First-principles data

DFT (r2SCAN) gives Cs6Al4O9 [R-3m] a volume per atom of 19.3 Å^3/atom.

In the lab, ZrIrSn (P-62m) shows a volume of 18.88 Å³/atom (diffraction). DFT (r2SCAN) gives ZrIrSn [P-62m] a volume per atom of 19.3 Å^3/atom.

In the lab, GeTe (Fm-3m) shows a volume of 26.81 Å³/atom (diffraction). r2SCAN+rVV10 gives germanium monotelluride [R-3m] a volume per atom of 34.6 Å^3/atom.

Measurements on Pd5B2 (C2/c) find a volume of 12.29 Å³/atom (diffraction). DFT (r2SCAN) predicts that Pd5B2 [C2/c] has a volume per atom of 12.4 Å^3/atom.